Within BLYP, CoIr₂Ru₂ (R3m, #160) (remark: doubtful: it includes the strain energy of another functional's geometry) is found to have an E_form of 0.1 eV atom⁻¹.
ScB₂N₃ (Fmm2, #42) was studied in MACE-MPA-0 (machine-learned potential) (remark: doubtful: it includes the strain energy of another functional's geometry), where its E_form equals -0.9 eV atom⁻¹.
Cr₄VP₃ (I4/mcm, #140) was studied in PBE, where its E_form equals -0.5 eV atom⁻¹.
Within WC, RbLiNb2O6 (R3) (remark: doubtful: it includes the strain energy of another functional's geometry) is found to have an E_form of -2.6 eV atom⁻¹.
SnSi₃CGe₃ (R3m, #160) was studied in PET-OMat-S (machine-learned potential), where its E_form equals 0.3 eV atom⁻¹.
Within MACE-MPA-0 (machine-learned potential), NbZr₂N₃ (C2/c, #15) is found to have an E_form of -1.5 eV atom⁻¹.
GeTi2O6 (C222) was studied in r2SCAN (remark: doubtful: it includes the strain energy of another functional's geometry), where its E_form equals -2.7 eV atom⁻¹.
orthorhombic HfSrO₃ (Pnma, #62) was studied in PBE (remark: doubtful: it includes the strain energy of another functional's geometry), where its E_form equals -3.5 eV atom⁻¹. When it is measured, the formation enthalpy is -1784 kJ/mol (298 K, Kubaschewski's thermochemical tables).
pyrite-type FeTe₂ was studied in rev-vdW-DF2, where its E_form equals -0.2 eV atom⁻¹. Experimentally, FeTe2 (ε, Pnnm) has a formation enthalpy of -17.3 kcal/mol (298 K).
Within LDA, WMoS4 (P2/m) is found to have an E_form of -0.9 eV atom⁻¹.
Within MACE-MPA-0 (machine-learned potential), ZrPbBi₂O₆ (Pmm2, #25) is found to have an E_form of -1.8 eV atom⁻¹.
Cu3Au-type Ir₃V was studied in LDA (remark: doubtful: it includes the strain energy of another functional's geometry), where its E_form equals -0.5 eV atom⁻¹.
Ru₂CaSrO₆ (I4̄2m, #121) was studied in PBE, where its E_form equals -1.8 eV atom⁻¹.
rock-salt LaTe (Fm-3m) was studied in PBE, where its E_form equals -1.6 eV atom⁻¹. Experiment gives it a formation enthalpy of -279.2 kJ/mol (298 K, Knudsen effusion mass spectrometry).
Within SCAN, WTiN (Cm, #8) (remark: doubtful: it includes the strain energy of another functional's geometry) is found to have an E_form of -0.9 eV atom⁻¹.
Within PBE, MnGe₃SSe₃ (R3m, #160) is found to have an E_form of -0.2 eV atom⁻¹.